Within DFT (r2SCAN), Sr2CaPt3Si6 (space group C2/m) is found to have a calculated density of 6.638 g cm⁻³, an average nearest-neighbor distance ⟨dNN⟩ of 2.631 Å, a unit-cell parameter a of 7.061 Å, a unit-cell edge length b of 12.32 Å, a cell parameter along the c axis of 6.063 Å and a conventional unit-cell parameter β of 113.2 deg.

Ca2LaAlN (space group P4/mmm) was studied in DFT (r2SCAN), where its calculated density equals 3.525 g cm⁻³, its average nearest-neighbor distance ⟨dNN⟩ equals 2.680 Å, its unit-cell parameter a equals 4.930 Å, its cell parameter along the c axis equals 5.041 Å and its average nearest-neighbor distance at the 12-coordinate Al site equals 3.512 Å.

Within r²SCAN+rVV10, Ca₃Tl₃SeS₂Cl₃ (space group Cm, No. 8) is found to have a calculated density of 4.848 g cm⁻³, an average nearest-neighbor distance ⟨dNN⟩ of 2.843 Å, a unit-cell parameter a of 7.060 Å, a unit-cell edge length b of 12.22 Å, a cell parameter along the c axis of 8.149 Å and a conventional unit-cell parameter β of 106.8 deg.

ErGeS (space group P4/nmm, No. 129) was studied in DFT-PBEsol, where its calculated density equals 7.478 g cm⁻³, its average nearest-neighbor distance ⟨dNN⟩ equals 2.684 Å, its unit-cell parameter a equals 3.748 Å, its cell parameter along the c axis equals 8.597 Å and its average nearest-neighbor distance at the 9-coordinate Er site equals 2.950 Å.

Within DFT (r2SCAN), Pb₃CGe₂ (space group I-4m2, No. 119) is found to have a calculated density of 7.924 g cm⁻³, an average nearest-neighbor distance ⟨dNN⟩ of 2.563 Å, a unit-cell parameter a of 4.225 Å, a cell parameter along the c axis of 18.29 Å and an average first-shell bond length around the Pb site of 2.563 Å.

Within DFT (r2SCAN), TaNbWZn (space group I4/mmm, No. 139) is found to have a calculated density of 13.22 g cm⁻³, an average nearest-neighbor distance ⟨dNN⟩ of 2.772 Å, a unit-cell parameter a of 4.643 Å, a cell parameter along the c axis of 12.19 Å, an average distance from Nb to its 14 nearest neighbors of 2.961 Å and an average distance from Ta to its 14 nearest neighbors of 2.959 Å.

In2GaBSb2P2 (space group Pmm2) was studied in DFT (r2SCAN), where its calculated density equals 5.247 g cm⁻³, its average nearest-neighbor distance ⟨dNN⟩ equals 2.366 Å, its unit-cell parameter a equals 3.980 Å, its unit-cell edge length b equals 8.221 Å, its cell parameter along the c axis equals 5.953 Å and its nearest-neighbor distance averaged over Sb atoms equals 2.289 Å.

Within DFT (r2SCAN), Co₂AlSi (space group Fm-3m, No. 225) (+0.8% biaxial strain in the (110) plane) is found to have a calculated density of 6.578 g cm⁻³, an average nearest-neighbor distance ⟨dNN⟩ of 2.408 Å, a min. Co–1NN distance of 2.407 Å, a d_max from Co to its first coordination shell of 2.433 Å and a perpendicular strain ε⊥ along the (110) normal of -0.543 %.

Within DFT (r2SCAN), HfPbO4 (space group Cmmm) is found to have a calculated density of 9.396 g cm⁻³, an average nearest-neighbor distance ⟨dNN⟩ of 2.094 Å, a unit-cell parameter a of 6.948 Å, a unit-cell edge length b of 6.973 Å, a cell parameter along the c axis of 3.281 Å and an average nearest-neighbor distance at the 6-coordinate Pb site of 2.170 Å.

Within DFT (r2SCAN), BeHgZn2Te4 (space group I-4) is found to have a calculated density of 6.203 g cm⁻³, an average nearest-neighbor distance ⟨dNN⟩ of 2.564 Å, a unit-cell parameter a of 6.105 Å, a cell parameter along the c axis of 12.22 Å and an average nearest-neighbor distance at the 4-coordinate Be site of 2.478 Å.

NbMo₂Rh (space group Ama2, No. 40) was studied in DFT-PBEsol, where its calculated density equals 10.38 g cm⁻³, its average nearest-neighbor distance ⟨dNN⟩ equals 2.557 Å, its unit-cell parameter a equals 4.979 Å, its unit-cell edge length b equals 7.082 Å, its cell parameter along the c axis equals 7.034 Å and its average nearest-neighbor distance at the 12-coordinate Rh site equals 2.789 Å.

Within hybrid DFT (HSE06), Cd₂Be₂SSe₃ (space group P3m1, No. 156) is found to have a calculated density of 4.854 g cm⁻³, an average nearest-neighbor distance ⟨dNN⟩ of 2.325 Å, a unit-cell parameter a of 3.909 Å, a cell parameter along the c axis of 13.23 Å and an average nearest-neighbor distance at the 4-coordinate Be site of 2.308 Å.

When BaPtSi3 (I4mm) is measured, a = 4.408, c = 10.017 Å (single crystal, single-crystal X-ray diffraction). BaPtSi₃ (space group I4mm, No. 107) was studied in DFT (r2SCAN), where its calculated density equals 7.017 g cm⁻³, its average nearest-neighbor distance ⟨dNN⟩ equals 2.651 Å, its unit-cell parameter a equals 4.421 Å, its cell parameter along the c axis equals 10.09 Å and its nearest-neighbor distance averaged over Si atoms equals 2.498 Å.

Within DFT-PBEsol, Sb₃GaAlAs₅ (space group Cm, No. 8) is found to have a calculated density of 6.176 g cm⁻³, an average nearest-neighbor distance ⟨dNN⟩ of 2.637 Å, a unit-cell parameter a of 27.90 Å, a unit-cell edge length b of 3.974 Å, a cell parameter along the c axis of 4.091 Å and a conventional unit-cell parameter β of 97.32 deg.

Within DFT (r2SCAN), CaZn₃Au₄ (space group P4/mmm, No. 123) is found to have a calculated density of 12.12 g cm⁻³, an average nearest-neighbor distance ⟨dNN⟩ of 2.781 Å, a unit-cell parameter a of 4.524 Å, a cell parameter along the c axis of 6.856 Å and an average first-shell bond length around the Zn site of 2.897 Å.

SrPb₂SnO (space group P4/mmm, No. 123) was studied in DFT (r2SCAN), where its calculated density equals 8.223 g cm⁻³, its average nearest-neighbor distance ⟨dNN⟩ equals 2.716 Å, its unit-cell parameter a equals 5.110 Å, its cell parameter along the c axis equals 4.924 Å and its average nearest-neighbor distance at the 2-coordinate Pb site equals 2.555 Å.

TiWPtCu (space group Pmmm, No. 47) was studied in DFT (r2SCAN), where its calculated density equals 14.08 g cm⁻³, its average nearest-neighbor distance ⟨dNN⟩ equals 2.702 Å, its unit-cell parameter a equals 3.762 Å, its unit-cell edge length b equals 3.880 Å, its cell parameter along the c axis equals 3.962 Å and its average nearest-neighbor distance at the 12-coordinate W site equals 2.736 Å.

As measured, GaP (F-43m) has a density of 4.13 g/cm³ (theoretical density). Within DFT (r2SCAN), B1 GaP is found to have a calculated density of 4.987 g cm⁻³, an average nearest-neighbor distance ⟨dNN⟩ of 2.559 Å, a unit-cell parameter a of 5.119 Å and an average nearest-neighbor distance at the 6-coordinate P site of 2.559 Å.

Within r²SCAN+D3(BJ), Nb8TeSe3 (space group I4mm) is found to have a calculated density of 7.813 g cm⁻³, an average nearest-neighbor distance ⟨dNN⟩ of 2.725 Å, a unit-cell parameter a of 4.807 Å, a cell parameter along the c axis of 20.38 Å, an average distance from Se to its 5 nearest neighbors of 2.689 Å and an average distance from Te to its 5 nearest neighbors of 2.887 Å.

Within DFT (r2SCAN), Ir2CuAgAl4 (space group C222) is found to have a calculated density of 9.895 g cm⁻³, an average nearest-neighbor distance ⟨dNN⟩ of 2.585 Å, a unit-cell parameter a of 5.151 Å, a unit-cell edge length b of 8.198 Å, a cell parameter along the c axis of 5.276 Å and an average nearest-neighbor distance at the 8-coordinate Ag site of 2.602 Å.

Rb₂LuGaBr₅Cl (space group P1, No. 1) was studied in DFT-PBEsol, where its calculated density equals 4.153 g cm⁻³, its average nearest-neighbor distance ⟨dNN⟩ equals 2.835 Å, its unit-cell parameter a equals 7.552 Å, its unit-cell edge length b equals 7.697 Å, its cell parameter along the c axis equals 7.970 Å and its average distance from Br to its 2 nearest neighbors equals 2.868 Å.

Within DFT (r2SCAN), RuCu3 (space group Cmmm) is found to have a calculated density of 9.960 g cm⁻³, an average nearest-neighbor distance ⟨dNN⟩ of 2.468 Å, a unit-cell parameter a of 5.238 Å, a unit-cell edge length b of 7.525 Å, a cell parameter along the c axis of 2.468 Å and an average nearest-neighbor distance at the 12-coordinate Cu site of 2.583 Å.

Within DFT (r2SCAN), RbYLuF₇ (space group Amm2, No. 38) is found to have a calculated density of 4.772 g cm⁻³, an average nearest-neighbor distance ⟨dNN⟩ of 2.264 Å, a unit-cell parameter a of 4.312 Å, a unit-cell edge length b of 6.934 Å, a cell parameter along the c axis of 11.22 Å and an average nearest-neighbor distance at the 10-coordinate Rb site of 3.059 Å.

HfAuIn (space group F-43m, No. 216) was studied in DFT (r2SCAN), where its calculated density equals 12.29 g cm⁻³, its average nearest-neighbor distance ⟨dNN⟩ equals 2.781 Å, its unit-cell parameter a equals 6.422 Å and its average nearest-neighbor distance at the 4-coordinate Hf site equals 2.781 Å.

Within DFT (r2SCAN), SrMg3S4 (space group Cmmm) is found to have a calculated density of 2.993 g cm⁻³, an average nearest-neighbor distance ⟨dNN⟩ of 2.646 Å, a unit-cell parameter a of 7.704 Å, a unit-cell edge length b of 10.84 Å, a cell parameter along the c axis of 3.839 Å and an average nearest-neighbor distance at the 6-coordinate Mg site of 2.675 Å.

Cu2AgVTe4 (space group P-42m) was studied in DFT (r2SCAN), where its calculated density equals 5.931 g cm⁻³, its average nearest-neighbor distance ⟨dNN⟩ equals 2.577 Å, its unit-cell parameter a equals 5.938 Å, its cell parameter along the c axis equals 6.324 Å, its average distance from Cu to its 4 nearest neighbors equals 2.549 Å and its average distance from Ag to its 4 nearest neighbors equals 2.740 Å.

Mg₃Sr₃As₄P₂ (space group P-62m, No. 189) was studied in DFT (r2SCAN) (remark: doubtful: the cells may differ in a second way, such as a distortion that only some of them made, so their differences needn't come from the stated change), where its calculated density equals 3.861 g cm⁻³, its average nearest-neighbor distance ⟨dNN⟩ equals 2.680 Å, its unit-cell parameter a equals 7.571 Å, its cell parameter along the c axis equals 6.042 Å and its average nearest-neighbor distance at the 6-coordinate Mg site equals 2.806 Å.

Within DFT-PBEsol, SrPt₂Ga₃ (space group P6/mmm, No. 191) is found to have a calculated density of 10.31 g cm⁻³, an average nearest-neighbor distance ⟨dNN⟩ of 2.714 Å, a unit-cell parameter a of 5.565 Å, a cell parameter along the c axis of 4.124 Å and an average nearest-neighbor distance at the 8-coordinate Ga site of 2.698 Å.

Within DFT (r2SCAN), W₃Ge₂Si₄ (space group C222, No. 21) is found to have a calculated density of 10.74 g cm⁻³, an average nearest-neighbor distance ⟨dNN⟩ of 2.566 Å, a unit-cell parameter a of 4.664 Å, a unit-cell edge length b of 8.045 Å, a cell parameter along the c axis of 6.670 Å and an average nearest-neighbor distance at the 10-coordinate W site of 2.653 Å.

Within DFT (r2SCAN), Ga₃AlNAs₃ (space group Pmm2, No. 25) is found to have a calculated density of 5.164 g cm⁻³, an average nearest-neighbor distance ⟨dNN⟩ of 2.212 Å, a unit-cell parameter a of 3.761 Å, a unit-cell edge length b of 7.681 Å, a cell parameter along the c axis of 5.288 Å and an average nearest-neighbor distance at the 4-coordinate N site of 2.047 Å.

SrTa2SO5 (space group Cm) was studied in DFT (r2SCAN), where its calculated density equals 6.527 g cm⁻³, its average nearest-neighbor distance ⟨dNN⟩ equals 2.098 Å, its unit-cell parameter a equals 5.405 Å, its unit-cell edge length b equals 9.484 Å, its cell parameter along the c axis equals 5.624 Å and its conventional unit-cell parameter β equals 97.58 deg.

Within DFT (r2SCAN), Mg₄IrAuIn₂ (space group P-6m2, No. 187) is found to have a calculated density of 7.427 g cm⁻³, an average nearest-neighbor distance ⟨dNN⟩ of 2.718 Å, a unit-cell parameter a of 4.643 Å, a cell parameter along the c axis of 8.576 Å and an average nearest-neighbor distance at the 11-coordinate Au site of 2.953 Å.